Simulation summary

Compound	Space group	Case	Functional	Remark	Result	lab value
SrCo2As4	#70	-	PBE	-	largest spin moment on one atom 0.460 μB	-
Ge2SeTe	#8	+2% biaxial strain parallel to (010)	PBEsol	-	calculated band gap 0.3 eV	-
Pb2GeSn	P3m1	-	SevenNet-l3i5 (machine-learned potential)	-	lowest optical phonon at the zone centre (negative if imaginary) 16.15 cm⁻¹	-
Sn2Mo3Ge5	I-4m2	-	PBEsol	-	formation energy 0.5 eV/atom	-
SrMgTi2O6	I4mm	-	PBEsol	doubtful	mean electron effective mass 0.81 m_e	-
CsTlHfF6	#156	-	PBE	-	formation energy -3.2 eV/atom	-
L12 PdCu3	Pm-3m	-	PW91	-	bulk modulus 160 GPa	-
Mg2SnPBr3	#123	-	PBEsol	-	formation energy -0.9 eV/atom	-
tungsten diselenide (WSe2)	-	nanosheet	HSE03	-	ionization energy 5.4 eV	-
VPtTe4	#10	at p = 6 GPa	PBE	-	net magnetic moment 0.3 μB/atom	-
SnGe5N8	#166	-	PBEsol	-	volume 11 Å³/atom	-
InAlN2	#156	uniaxial strain ε = +1% along [0001]	PBEsol	doubtful	mean electronic relative permittivity 6.531	-
BaSrPI	R3m	-	PET-OMAD-S (machine-learned potential)	-	elastic constant C44 16.56 GPa; Poisson's ratio (Hill average) 0.257; longitudinal speed of sound in a polycrystal 3.295 km/s; transverse speed of sound in a polycrystal 1.885 km/s; elastic Debye temperature 188.8 K	-
Hf2Zr2NbN5	#8	-	PBE	doubtful: it includes the strain energy of another functional's geometry	formation energy -1.6 eV/atom	-
zirconium silicon sulfide (ZrSiS)	#129	+0.5% biaxial strain parallel to (001)	LDA	-	volume 16 Å³/atom	unstrained ZrSiS (P4/nmm): volume = 16.86 Å³/atom (diffraction)
W2Se3S	Cm	+0.8% biaxial strain in the (001) plane	r²SCAN+rVV10	-	energy relative to the unstrained cell 1.956 meV/atom; mean in-plane stress, positive in tension 1.968 GPa	-
Al4NP3	#160	-	PBE	-	volume 18 Å³/atom	-
strontium zirconate (SrZrO3)	#63	(001)-plane biaxial strain: -2.25%, cell clamped out of plane	rigid-ion Morse (force field)	-	energy relative to the unstrained cell 17.84 meV/atom; mean in-plane stress, positive in tension -9.563 GPa	-
cubic scandium nitride	-	-1% biaxial strain parallel to (001)	SevenNet-l3i5 (machine-learned potential)	-	volume 11 Å³/atom	unstrained ScN (Fm-3m): volume = 10.94 Å³/atom (diffraction)
zinc telluride (ZnTe)	#216	+3.6% biaxial strain parallel to (001)	HSE06	-	calculated smallest direct gap 1.382 eV	unstrained ZnTe (F-43m): band gap = 2.26 eV (298 K)
ScF3	Pm-3m	-	PET-OMAD-S (machine-learned potential)	-	volume 16 Å³/atom	volume = 16.15 Å³/atom (300 K, diffraction)
AsF5	I4/m	+1% biaxial strain in the (001) plane, other dimensions held	LDA	-	calculated band gap 3.9 eV	-
CsAgF3	#140	-	WC	-	calculated band gap 0.0 eV	-
PtNiSi2	#31	uniaxial strain ε = -1% along [010]	AM05	-	calculated band gap 0.0 eV	-